Calculated properties

When GaB₂P₂Sb [P3m1, #156] is calculated with PET-MAD-S 1.6 (machine-learned potential), the formation energy per atom is -0.05 eV per atom. When Bi₂SSe₂ [Cm, #8] is calculated with DD-r²SCANH, the theoretical bandgap is 1.17 eV. We ran HSEsol on a (10-10) slab of Sc₂S [P6₃/mmc, #194] (8.9 Å slab) (remark: doubtful: it includes the strain energy of another functional's geometry) and found that its specific surface energy is 1.34 J m⁻². When a (100) slab of Sc₅GeTe₅ [C2/m, #12] (6.0 Å slab) is calculated with r2SCAN meta-GGA, the near-Fermi-level density of states (DOS, window half-width ≈ 0.2 eV) is 0.515 states/eV per atom. When a sheet of Hf₃SnSe₆Te₂ is calculated with HSE06 hybrid DFT (remark: doubtful), the workfunction is 5.61 eV. When a (100) slab of Co₃Pt₄Ni [I4/mmm, #139] (9.4 Å slab) is calculated with EV93, the workfunction is 4.42 eV. We ran HSE06 hybrid DFT on the F_O defect in SrZnO₂ [P3₁21, #152] (on 1 of 18 sublattice sites) and found that its theoretical widest DOS gap near the Fermi level EF is 3.477 eV and its theoretical gap between the highest occupied and lowest unoccupied levels is 0.000 eV. Measurements on SrZnO2 (Pnma) find a band gap of 3.95 eV (nanostructure, optical absorption edge). We ran HSE06 hybrid DFT on a (11-20) slab of ZrNbRuC [P-6m2, #187] (7.8 Å slab) (remark: doubtful: it includes the strain energy of another functional's geometry) and found that its specific surface energy is 2.23 J m⁻². When a (101) slab of Pt₃Ag₂ [I4/mmm, #139] (8.3 Å slab) is calculated with r²SCAN+SOC, the near-Fermi-level density of states (DOS, window half-width ≈ 0.2 eV) is 0.763 states/eV per atom. We ran HISS on Ba₃Sr₂CaPd₃Ag₃ [C2, #5] and found that its theoretical bandgap is 0.00 eV. We ran r2SCAN meta-GGA on the Sb_Zn defect (site 2 of 6) in MgZn₆Se₅Te₂ [R3m, #160] (on 1 of 18 sublattice sites) and found that its unit-cell parameter a is 4.102 angstrom, its lattice parameter c is 72.48 angstrom, its average distance from the impurity site to the 4 nearest atoms is 2.993 angstrom and its atomic volume change ΔΩ/Ω0 is 0.833 %. We ran optB88-vdW on the (11-20) surface of ZrNbCAs [P-3m1] (5.0 Å film) (remark: doubtful: it includes the strain energy of another functional's geometry) and found that its specific surface energy is 2.30 J m⁻².